{"compound": "double perovskite CaBa2TeO6", "method": "PBE", "remark": "doubtful", "m_h* (harmonic average over directions) [m_e]": 1.594}
{"compound": "chalcopyrite copper aluminium disulphide", "space_group": "I-42d, no. 122", "system": "+3% strain applied along the [100] axis", "method": "PBE", "m_h* (harmonic average over directions) [m_e]": 0.736, "total energy per atom referenced to zero strain [meV per atom]": 3.139, "σ_uniaxial (tensile > 0) [GPa]": 1.860, "expt.": "unstrained CuAlS2 (I-42d): hole mass = 1.1 m_e (single crystal, heavy holes, topmost valence band V1, from exciton translation mass 1.0-1.3, exciton reflectivity analysis)"}
{"compound": "Al3Sc2B3N8", "space_group": "Pm, no. 6", "system": "at 8 gigapascals", "method": "r²SCAN", "m_h* (harmonic average over directions) [m_e]": 1.327}
{"compound": "lithium indium ditelluride", "space_group": "R3m, no. 160", "method": "r²SCAN", "m_h* (harmonic average over directions) [m_e]": 0.416}
{"compound": "bayerite H3AlO3", "space_group": "P21/c", "system": "-2% biaxial strain in the (100) plane", "method": "PBE+D3", "m_h* (harmonic average over directions) [m_e]": 1.401}
{"compound": "LaN3O9", "space_group": "C222_1, no. 20", "method": "r²SCAN", "remark": "doubtful", "m_h* (harmonic average over directions) [m_e]": 1.324}
{"compound": "lanthanum copper oxytelluride", "space_group": "P4/nmm, no. 129", "method": "r²SCAN", "m_h* (harmonic average over directions) [m_e]": 0.480}
{"compound": "Pb2TiSnO6", "space_group": "I4mm", "method": "PBE", "m_h* (harmonic average over directions) [m_e]": 0.731}
{"compound": "Li2GeTeO6", "space_group": "R3, no. 146", "method": "GLLB-SC", "m_h* (harmonic average over directions) [m_e]": 2.305}
{"compound": "ordered Sn0.5Ge0.5S2", "space_group": "I-4, no. 82", "system": "+0.8% strain applied along the [100] axis", "method": "mBJ", "remark": "doubtful", "m_h* (harmonic average over directions) [m_e]": 0.831}
{"compound": "SnZrPb2O6", "space_group": "I4mm, no. 107", "system": "in the Pb2ZrTiO6 lattice", "method": "LAK", "m_h* (harmonic average over directions) [m_e]": 0.685}
{"compound": "cubic perovskite rubidium triiodoplumbate", "method": "PBE", "m_h* (harmonic average over directions) [m_e]": 0.154, "G_VRH [GPa]": 6.16, "isotropic Young's modulus in the Voigt–Reuss–Hill (VRH) scheme [GPa]": 16.24, "elastic constant C11 [GPa]": 35.52, "elastic constant C12 [GPa]": 4.50}
{"compound": "Bi2Mg2Ca", "space_group": "P-3m1, no. 164", "system": "biaxially strained by +0.5% in the (0001) plane", "method": "PBE", "m_h* (harmonic average over directions) [m_e]": 0.095, "expt.": "unstrained Bi2Mg2Ca (P-3m1): hole mass = 0.46 m_e (single crystal, density-of-states mass from room-temperature Seebeck and Hall data)"}
{"compound": "InGaAlAs3", "space_group": "Pmm2", "method": "SCAN", "m_h* (harmonic average over directions) [m_e]": 0.132}
{"compound": "ordered ScGa0.5Al0.5O3", "space_group": "R3, no. 146", "method": "PBEsol", "m_h* (harmonic average over directions) [m_e]": 1.586}
{"compound": "YSb3Te6", "space_group": "R3m, no. 160", "method": "PBE+D3(BJ)", "m_h* (harmonic average over directions) [m_e]": 0.159}
{"compound": "BaAg2GeS4", "space_group": "I-42m", "system": "+3% biaxial strain in the (001) plane, other dimensions held", "method": "LAK", "m_h* (harmonic average over directions) [m_e]": 0.628, "total energy per atom referenced to zero strain [meV per atom]": 15.84, "average in-plane stress (tensile positive) [GPa]": 3.166}
{"compound": "Mg3ZnS4", "space_group": "C2/m", "system": "-2.4% biaxial strain in the (010) plane", "method": "r²SCAN", "m_h* (harmonic average over directions) [m_e]": 0.647, "total energy per atom referenced to zero strain [meV per atom]": 11.82, "average in-plane stress (tensile positive) [GPa]": -4.658}
{"compound": "SnSi6C7", "space_group": "I-4m2, no. 119", "method": "PBE", "remark": "doubtful", "m_h* (harmonic average over directions) [m_e]": 0.632}
{"compound": "ordered Hf0.75Ti0.25O2", "space_group": "Pmm2, no. 25", "method": "LDA", "m_h* (harmonic average over directions) [m_e]": 1.673}
{"compound": "titanium orthosilicate", "space_group": "Cmmm, no. 65", "method": "PBEsol", "m_h* (harmonic average over directions) [m_e]": 1.751}
{"compound": "SnAl2MgO6", "space_group": "R32, no. 155", "system": "at 4 gigapascals", "method": "SCAN", "m_h* (harmonic average over directions) [m_e]": 0.743}
{"compound": "AlScP2", "space_group": "P3m1, no. 156", "method": "PBE", "m_h* (harmonic average over directions) [m_e]": 2.299}
{"compound": "SrPbTi2O6", "space_group": "Imm2", "system": "-1.5% uniaxial strain along [001]", "method": "PBE", "remark": "doubtful", "m_h* (harmonic average over directions) [m_e]": 1.429}
{"compound": "YSc2AlN4", "space_group": "I4/mmm", "system": "+3% uniaxial strain along [100], other dimensions held", "method": "LAK", "m_h* (harmonic average over directions) [m_e]": 0.403}
{"compound": "ordered Ge0.5Si0.5O2", "space_group": "P2_1/c, no. 14", "system": "-0.5% strain applied along the [010] axis", "method": "PBEsol", "m_h* (harmonic average over directions) [m_e]": 1.270, "total energy per atom referenced to zero strain [meV per atom]": 0.178, "σ_uniaxial (tensile > 0) [GPa]": -1.227}
{"compound": "AlGa2PAs2", "space_group": "I-4m2, no. 119", "method": "r²SCAN", "m_h* (harmonic average over directions) [m_e]": 0.205}
{"compound": "Sn3Si3N8", "space_group": "Pm", "system": "+2.4% biaxial strain in the (010) plane", "method": "LDA", "remark": "doubtful", "m_h* (harmonic average over directions) [m_e]": 1.865}
{"compound": "Al4InScN6", "space_group": "Cm, no. 8", "system": "(001)-plane biaxial strain: +3%, cell clamped out of plane", "method": "PBE", "remark": "doubtful", "m_h* (harmonic average over directions) [m_e]": 1.087}
{"compound": "ordered HfSn0.5Si0.5O4", "space_group": "I-4m2, no. 119", "system": "biaxially strained by -2% in the (100) plane", "method": "PBE", "remark": "doubtful", "m_h* (harmonic average over directions) [m_e]": 4.059, "total energy per atom referenced to zero strain [meV per atom]": 13.96}
{"compound": "GaAl3P3As", "space_group": "Cm", "system": "-1% biaxial strain in the (001) plane", "method": "PBEsol", "m_h* (harmonic average over directions) [m_e]": 0.272, "total energy per atom referenced to zero strain [meV per atom]": 1.998, "average in-plane stress (tensile positive) [GPa]": -1.496}
{"compound": "Cs2SiCl2F4", "space_group": "I4/mmm", "method": "PBEsol", "m_h* (harmonic average over directions) [m_e]": 2.029}